Hg$_3$GeSe$_4$ (space group C2, monoclinic)
functional: rVV10
m$_h$* (harmonic average over directions): 0.875 m₀
Voigt–Reuss–Hill shear modulus: 8.18 GPa
Hill-averaged Young's modulus: 21.99 GPa
Poisson's ratio ν$_H$ in the Hill approximation: 0.344

sodium magnesium bismuth oxide NaMgBiO$_4$ (space group I$\bar{4}$, tetragonal), at 20 gigapascals
functional: PET-OMat-S (machine-learned potential)
V/N: 11.6 Å3/atom

Pd-Cu-Al compound Pd$_2$CuAl (space group Cmmm, orthorhombic)
functional: PET-OMat-S (machine-learned potential)
remark: without LO-TO splitting
highest optical phonon frequency at Γ: 259 1/cm

CsZnSbBr4Cl2 (space group C2)
functional: DFT (LDA)
remark: doubtful: it includes the strain energy of another functional's geometry
ΔE$_{mix}$ vs. P312 CsZnSbCl$_6$ and P312 CsZnSbBr$_6$: -1.715 meV/atom

lithium silver boride Li$_6$Ag$_2$B (space group Fm$\bar{3}$m, cubic)
functional: PET-MAD-S 1.6 (machine-learned potential)
heat of formation: 0.24 eV/atom

TaNi (space group P4/nmm), +0.75% biaxial strain in the (001) plane
functional: PET-MAD-S 1.6 (machine-learned potential)
V/N: 14.4 Å3/atom

CaAg2 (space group Imma)
functional: HISS
calculated bandgap energy: 0.00 eV

Hf$_3$GeO$_8$ (space group Pmmm, orthorhombic)
functional: DFT-PBEsol
heat of formation: -3.00 eV/atom

Ba-Ag-Sn-Pb compound Ba$_2$Ag$_6$SnPb (space group Amm2, orthorhombic)
functional: SevenNet-0 (machine-learned potential)
remark: doubtful: the cell and its end members may not have kept one structure
ΔE$_{mix}$ vs. I4mm BaAg$_3$Sn and I4mm BaAg$_3$Pb: -5.781 meV/atom

Zr2Ti2SnSb (space group I4mm), on the lattice of Zr2Ti2BiSb
functional: DFT (r2SCAN)
frequency of the lowest Γ-point optical mode (negative values denote imaginary frequencies): 88.61 1/cm

Hf-Li compound HfLi (space group P4/nmm, tetragonal)
functional: DFT-PBEsol
V/N: 20.6 Å3/atom

Mg-Cd-In-Bi compound MgCdInBi (space group Pmmm, orthorhombic), under uniaxial strain of -2.4% in the [001] direction, other dimensions fixed
functional: DFT-PBEsol
frequency of the lowest Γ-point optical mode (negative values denote imaginary frequencies): 16.63 1/cm

ZnPb$_3$S$_2$Te$_2$ (space group R3m, rhombohedral)
functional: PET-OMat-S (machine-learned potential)
V/N: 36.6 Å3/atom

HfZrGa2 (space group Amm2)
functional: DFT-PBEsol
DOS within ~0.2 eV of E$_F$: 0.560 states/eV per atom
average electron speed at the Fermi level: 4.384 10⁵ m/s
Voigt–Reuss–Hill shear modulus: 74.72 GPa
Hill-averaged Young's modulus: 187.8 GPa
directionally averaged bare plasma frequency: 4.125 eV
direction-averaged ρλ: 14.07 10⁻¹⁶ Ω m²

Pb$_3$GeO (space group Imma, orthorhombic)
functional: hybrid DFT (HSE06)
V/N: 24.2 Å3/atom

Rh-Al compound Rh$_2$Al$_3$ (space group P$\bar{3}$m1, trigonal), constrained to the Pt$_2$Al$_3$ lattice
functional: DFT (r2SCAN)
mean distance to the closest neighbouring atom: 2.549 Å
avg. NN distance at the Rh site (11 neighbors): 2.688 Å

Ti3RhMnCo (space group I4/mmm)
functional: hybrid DFT (HSE06)
DOS within ~0.4 eV of E$_F$: 0.324 states/eV per atom
spin polarization around the Fermi energy: 44.08 %
maximum local spin moment: 1.714 μ_B

Mn-Rh-Ga compound MnRh$_2$Ga (space group Fm$\bar{3}$m, cubic), -1.5% [001] uniaxial strain
functional: BEEF-vdW
DOS within ~0.2 eV of E$_F$: 0.681 states/eV per atom
average electron speed at the Fermi level: 2.352 10⁵ m/s
spin polarization around the Fermi energy: 74.98 %
maximum local spin moment: 3.548 μ_B
strain energy E$_s$: 1.686 meV/atom
σ$_{uniaxial}$ (tensile > 0): -2.531 GPa

Pb$_2$ZrS$_5$Se (space group P3m1, trigonal)
functional: PET-OMat-S+D3(BJ) (machine-learned potential)
bulk modulus B$_0$: 33 GPa

Cs2LiWF6 (space group Fm-3m)
functional: DFT-PBEsol
frequency of the lowest Γ-point optical mode (negative values denote imaginary frequencies): 48.04 1/cm

silver cadmium aluminum telluride AgCd$_2$AlTe$_4$ (space group I$\bar{4}$2m, tetragonal), at 4.5 gigapascals
functional: hybrid DFT (HSE06)
calculated bandgap energy: 2.09 eV

indium selenide InSe (space group Pnnm, orthorhombic)
functional: HSEsol
calculated bandgap energy: 0.80 eV
experiment: InSe (phase not stated): band gap = 1.3 eV (298 K, direct, bulk)

Zr-Zn compound ZrZn$_5$ (space group P2/m, monoclinic)
functional: hybrid DFT (HSE06)
V/N: 16.2 Å3/atom

Pt4Pd3In (space group I4/mmm)
functional: hybrid DFT (HSE06)
heat of formation: -0.30 eV/atom

Mg-Pt-Pd-Ga compound MgPtPdGa (space group Pmmm, orthorhombic)
functional: mBEEF
DOS within ~0.2 eV of E$_F$: 0.275 states/eV per atom
average electron speed at the Fermi level: 8.890 10⁵ m/s

rhenium oxide ReO$_3$ (space group P4/mmm, tetragonal)
functional: DFT-PBEsol
intrinsic resistivity at 300 K: 5.2 μΩ·cm
experiment: ReO3 (Pm-3m): resistivity = 10 μΩ cm (300 K)

gallium aluminum nitride GaAl$_2$N$_3$ (space group I$\bar{4}$m2, tetragonal), +1.6% [100] uniaxial strain
functional: vdW-DF-C09
calculated bandgap energy: 3.22 eV
experiment: GaAl2N3 (alloy, P63mc): band gap = 4.87 eV (film, optical transmittance and reflectance)

SnGe9 (space group Cm)
functional: HSE12s
calculated bandgap energy: 0.48 eV
experiment: Ge0.9Sn0.1 (alloy, Fd-3m): smallest direct gap = 0.53 eV (film, 59 nm, 82 K, photovoltage spectroscopy)

chalcopyrite MgSiAs$_2$, -2% (110) biaxial strain
functional: DFT (r2SCAN)
lattice parameter along the a axis: 5.905 Å
c: 10.48 Å
volumetric mass density: 3.676 g/cm³
mean distance to the closest neighbouring atom: 2.401 Å
minimum first-shell coordination distance d$_{min}$ of As: 2.339 Å
maximum first-shell As–neighbour separation r$_{max}$: 2.611 Å
experiment: unstrained MgSiAs2 (I-42d): a = 5.908, c = 10.6 Å

indium gallium aluminum arsenide InGa$_2$AlAs$_4$ (space group Amm2, orthorhombic)
functional: DFT-PBEsol
maximum phonon frequency at Γ (simulation cell): 348.4 1/cm
ΔE$_{mix}$ vs. Amm2 In$_3$AlAs$_4$ and Amm2 Ga$_3$AlAs$_4$: 14.99 meV/atom

sodium lithium zinc telluride NaLiZnTe$_2$ (space group P3m1, trigonal)
functional: SevenNet-l3i5 (machine-learned potential)
Voigt–Reuss–Hill shear modulus: 10.14 GPa
Hill-averaged Young's modulus: 26.76 GPa
C$_{11}$: 48.27 GPa
C$_{12}$: 22.50 GPa
C$_{13}$: 11.99 GPa
C$_{33}$: 37.16 GPa

Ti$_3$Si$_4$C$_7$ (space group R3m, rhombohedral), +1% (10$\bar{1}$0) biaxial strain
functional: BEEF-vdW
strain energy E$_s$: 2.847 meV/atom
direction-averaged in-plane stress σ$_{ip}$ (positive for tension): 3.950 GPa